DFT results

At the HSE06 level, the Li-Au-Sn compound LiAuSn in P63/mmc shows a theoretical band gap Eg of 0.00 eV.
According to LDA, the Zr-Ni-Sn compound ZrNi4Sn in F-43m has a lowest optical phonon frequency at Γ (imaginary shown as negative) of 31.34 cm⁻¹.
According to LDA, 4H-SnS2 has a mean atomic volume of 21.9 Å^3/atom.
According to MACE-MPA-0 (machine-learned potential), B2 CoGa in Pm-3m ((111) in-plane biaxial strain of +3%) has a mean atomic volume of 12.5 Å^3/atom. When unstrained CoGa (Pm-3m) is measured, the volume is 11.92 Å³/atom (diffraction).